With PBE, we obtain for SrPd2Ge2 in I4/mmm a density of states within about 0.4 eV of the Fermi level of 0.545 states/eV per atom.
With SevenNet-0 (machine-learned potential), we obtain for the (1 1 0) face of Ta2GaAl in Pmmm (9.3 Å thick) a surface energy of 1.63 J/m2.
With PBE+D3(BJ), we obtain for a sheet of TaNbS4 in P2/m (thickness of 2 layers) a work function of 5.26 eV.
With PBE, we obtain for the (11-20) surface of CsRbTiF6 in P3m1 (12.1 Å film) an ionization potential of 7.75 eV.
Calculations on a sheet of alpha-GeSe in Pnma (4 layers) with r2SCAN+rVV10 yield an electron affinity of 3.73 eV. Experiment gives GeSe (Pnma) an electron affinity of 4.27 eV (ionisation energy less the band gap).
Calculations on the (1 1 0) face of Mg3ZnO4 in P4/mmm (4.3 Å thick) with PBE+D3(BJ) yield an electron affinity of 2.36 eV.
With SevenNet-l3i5 (machine-learned potential), we obtain for CoAgAl4 in R-3m a shear modulus (Hill average) of 26.63 GPa, a Young's modulus (Hill average) of 73.51 GPa, an elastic constant C11 of 142.4 GPa, an elastic constant C12 of 89.20 GPa, an elastic constant C13 of 80.04 GPa and an elastic constant C33 of 138.9 GPa.
Calculations on the (1 1 0) face of TiNbSi4 in F222 (8.3 Å thick) with PBE yield a density of states within about 0.2 eV of the Fermi level of 0.478 states/eV per atom.
With r2SCAN, we obtain for neutral Vac_Sr (9-fold site) in SrTiO3 in P63/mmc (vs. pure elements, 30 atoms/cell) (remark: doubtful: it includes the strain energy of another functional's geometry) a formation energy of 9.82 eV.
Calculations on the (0 0 1) face of C49 TiSi2 (5.3 Å thick) with LDA yield a work function of 4.70 eV. Measurements on TiSi2 (Fddd) find a work function of 3.95 eV.
With PBE+D3(BJ), we obtain for a sheet of YZrCl2 in R3m (thickness of 2 layers) a density of states within about 0.2 eV of the Fermi level of 0.917 states/eV per atom.
With r2SCAN+rVV10, we obtain for a sheet of monoclinic As2Se3 (1L nanosheet) an electron affinity of 3.64 eV.
Calculations on the (1 1 0) face of rutile GeO2 (12.5 Å thick) with LDA (remark: doubtful: it includes the strain energy of another functional's geometry) yield a surface energy of 1.28 J/m2.
Calculations on the (11-20) face of InGaPAs in P3m1 (6.2 Å thick) with HSE06@PBE yield an ionization potential of 5.77 eV.
Calculations on the (10-10) face of hexagonal CdTe (12.1 Å thick) with r2SCAN+rVV10 yield an ionization potential of 5.59 eV. In experiments on CdTe (F-43m), the ionisation energy is 5.9 eV (photoemission threshold).
Calculations on In3Ga3Sb5P in P31m with PET-OMat-S+D3(BJ) (machine-learned potential) yield a formation energy of -0.08 eV/atom.
With PBE, we obtain for rhombohedral Sb a lattice constant a of 4.378 Å, a lattice constant c of 11.54 Å, a density of 6.330 g/cm³, a mean distance to the nearest neighbour of 2.951 Å and a shortest distance between two atoms of 2.951 Å. Measurements on Sb (R-3m) find a = 4.307, c = 11.273 Å (A7, 299 K) and a density of 6.69 g/cm³ (hexagonal, 293 K).
Calculations on the (1 1 0) face of ZnSe (11.8 Å thick) with revPBE yield an ionization potential of 5.49 eV. Measurements on it find an ionisation energy of 6.82 eV ((110) face).
With r2SCAN, we obtain for the (11-20) surface of InAlPSb in R3m (6.4 Å film) a calculated band gap of 0.67 eV.
Calculations on WMo3N2 in Imm2 with PBE yield a lattice constant a of 4.211 Å, a lattice constant b of 4.240 Å, a lattice constant c of 8.230 Å, a density of 11.29 g/cm³, a mean distance to the nearest neighbour of 2.119 Å and a shortest distance between two atoms of 2.108 Å.
With revTPSS, we obtain for neutral H_i in ZrTiN2 in R-3m (32-site supercell) a density of states within about 0.4 eV of the Fermi level of 0.358 states/eV per atom.
Calculations on Sr3Zn6Sb2As4 in C2/m with PBEsol yield a formation energy of -0.58 eV/atom.
Calculations on a sheet of W2Mo2Se6TeS with PBE (remark: doubtful) yield an ionization potential of 5.22 eV.
Calculations on Sb2SeTe2 in R3m with PBE+D3(BJ) yield a volume of 29.5 Å³/atom. In experiments on Sb2SeTe2 (R-3m), the volume is 30.32 Å³/atom (302 K, diffraction).
With MACE-MPA-0 (machine-learned potential), we obtain for K2TlBi3S6 in C2/m a formation energy of -0.69 eV/atom.
Calculations on Bi substituting for Nb (next to 6 N) in Ta2Nb2CN3 in P3m1 (25% Bi) with PBEsol yield a density of states within about 0.4 eV of the Fermi level of 0.424 states/eV per atom.
With HSE06@PBE, we obtain for the (10-10) face of GaN (5.5 Å thick) an ionization potential of 6.59 eV. Experimentally, GaN (P63mc) has an ionisation energy of 7.5 eV (p-type; sum of electron affinity and band gap).
Calculations on Cs2InAlBr2Cl4 in I4/mmm with PBE yield a formation energy of -1.56 eV/atom.
With PBE, we obtain for the (100) surface of tetragonal BaNi2As2 in I4/mmm (4.2 Å film) a surface energy of 0.61 J/m2.
Calculations on chalcopyrite MgSiAs2 with WC yield a highest zone-centre vibration of the computed cell of 393.5 cm⁻¹.
Calculations on Ge2NBr in Pmn21 with r2SCAN yield a calculated smallest direct gap of 1.267 eV.
With rev-vdW-DF2, we obtain for neutral Vac_Te in Hf2S2SeTe in Pm (24-site supercell) a density of states within about 0.4 eV of the Fermi level of 0.370 states/eV per atom.